DFT results

| Crystal | Space group | Theory | Remark | Highest phonon wavenumber at q = 0 (without LO–TO splitting) [cm⁻¹] | measured |
|---|---|---|---|---|---|
| Y3Al5O12 garnet | - | PET-OMAD, harmonic, on a structure that the potential relaxed and DFT didn't | without LO-TO splitting | 840 | highest zone-centre phonon = 857 cm⁻¹ (garnet, powder, 300 K, Raman spectroscopy) |
| cubic perovskite KCoF3 | - | LAK | without LO-TO splitting | 453 | highest zone-centre phonon = 423 cm⁻¹ (at room temperature, by infrared reflectivity, on a single crystal) |
| beta-K2CrO4 | - | revPBE | it relaxed far from the starting structure; without LO-TO splitting | 917 | - |
| rocksalt CaSe | Fm-3m, #225 | revPBE | without LO-TO splitting | 159 | highest zone-centre phonon = 168 cm⁻¹ (single crystal, infrared reflection) |
| rutile SnO2 | P42/mnm | revPBE | without LO-TO splitting | 692 | highest zone-centre phonon = 776 cm⁻¹ (rutile, B2g Raman) |
| NaCl-type AgF | - | BEEF-vdW | without LO-TO splitting | 150 | zone-centre TO phonon = 5.1 THz (NaCl structure) |
| rocksalt EuSe | - | r²SCANh | without LO-TO splitting | 125 | zone-centre TO phonon = 127.8 cm⁻¹ (cubic, 300 K, IR measurement) |
| Ca(OH)2 | P-3m1 | BEEF-vdW | without LO-TO splitting | 3779 | highest zone-centre phonon = 3620 cm⁻¹ (Raman spectroscopy) |
| 1T-TiSe2 | - | r2SCAN | without LO-TO splitting | 298 | - |
| InTe-II | - | LDA | without LO-TO splitting | 93 | - |
| CdSiP2 | I-42d, #122 | revPBE+D3 | without LO-TO splitting | 502 | - |
| rock-salt NaCl | Fm-3m | HSEsol | without LO-TO splitting | 169 | NaCl (Fm-3m): highest zone-centre phonon = 164 cm⁻¹ (film, far-infrared transmission) |